diboron trioxide [#5]
functional: r2SCAN
formation energy per atom: -2.51 eV/atom
observed: B2O3 (hexagonal, P3121): formation enthalpy -1273.5 kJ/mol (298 K)

Na₂CrF₄ [#14], element: Cr
functional: PBEsol+U+V
average Hubbard interaction ⟨U⟩ by the linear-response (LR) method: 6.15 eV
mean extended Hubbard parameter V for metal–ligand pairs (linear response): 1.49 eV
d-orbital contribution to the valence band maximum from PBEsol+U+V: 70 %

LuScIr6B4 [P6/mmm]
functional: r2SCAN
formation energy per atom: -0.70 eV/atom

CsNa₂Zn₃Sb₃ [#187]
functional: HSEsol
net spin moment: 0.00 μB/atom

Li₁₂Ba₄La [#25]
functional: r2SCAN
largest site-resolved magnetic moment: 0.46 μ_B
J_s: 0.00 T
absolute spin polarisation at the Fermi level: 0.0 %
energy of the lowest non-ferromagnetic order relative to the ferromagnetic state: -4 meV per magnetic atom

Rb₂NaNiO₃ [#38]
functional: r2SCAN
calculated E_gap: 0.80 eV

lithium hypomanganate [#31]
functional: r2SCAN+U
V/N: 10.3 A^3/atom

K₂Ga₃ [#139]
functional: PBE
formation energy per atom: -0.16 eV/atom

K3P7 [R3m]
functional: r2SCAN
density: 1.83 g/cm³
energy above the convex hull of competing phases: 44 meV per atom
cohesive energy: 3.09 eV/atom

Cr(IO₃)₃ [#173]
functional: r2SCAN+rVV10
remark: the magnetic order is undecided
largest site-resolved magnetic moment: 2.37 μ_B
J_s: 0.19 T
energy of the lowest non-ferromagnetic order relative to the ferromagnetic state: 0.0 meV per magnetic atom

disilver selenide [#225]
functional: r2SCAN
density: 7.49 g/cm³
energy above the convex hull of competing phases: 39 meV per atom
cohesive energy: 2.85 eV/atom
DOS(E_F): 0.02 per eV per atom
observed: Ag2Se (P212121): density 8.216 g/cm³ (288 K), cohesive energy 2.91 eV per atom (heats of formation)

LiPb₂FeO₄ [#5]
functional: r2SCAN+U
V/N: 15.3 A^3/atom

SrAgSeF [#129]
functional: r2SCAN
formation energy per atom: -2.26 eV/atom

CsMgAuSe₂ [#67]
functional: r2SCAN
density: 5.62 g/cm³
energy above the convex hull of competing phases: -16 meV per atom
cohesive energy: 3.32 eV/atom

wurtz-kesterite Li₂ZnSnSe₄
functional: HSEsol
V/N: 24.2 A^3/atom
observed: volume 24.45 Å³/atom (296 K, diffraction)

LuAl [#221]
functional: r2SCAN
net spin moment: 0.00 μB/atom

CePtSi [#109]
functional: r2SCAN
V/N: 21.4 A^3/atom

Mn₈Al₉Si₇ [#99], double counting: fixed, kelvin: 600
functional: PBEsol+DMFT at 600 K with a fixed double counting
magnetic-ion contribution to the states at the poorer edge of the DMFT gap (0 if there is no gap or a wide band sets it): 0.0 %
average long-lived magnetic moment of the Mn atoms from DMFT: 0.2 μ_B

CaFeF6 [Cc]
functional: r2SCAN+U
calculated E_gap: 0.75 eV

Li₄Fe₃O₈ [#212]
functional: r2SCAN+U
density: 3.86 g/cm³
energy above the convex hull of competing phases: 60 meV per atom

CsInSn₂Se₆ [#1]
functional: r2SCAN
V/N: 33.4 A^3/atom

IrAsI [#164]
functional: HSE06
calculated smallest valence-to-conduction band separation at the same k-point: 1.82 eV

rubidium niobate [#87]
functional: r2SCAN
V/N: 29.4 A^3/atom
observed: RbNbO3 (P-1): volume 17.24 Å³/atom (diffraction)

TlReF6 [R-3m]
functional: r2SCAN
density: 6.33 g/cm³
energy above the convex hull of competing phases: -39 meV per atom
cohesive energy: 4.19 eV/atom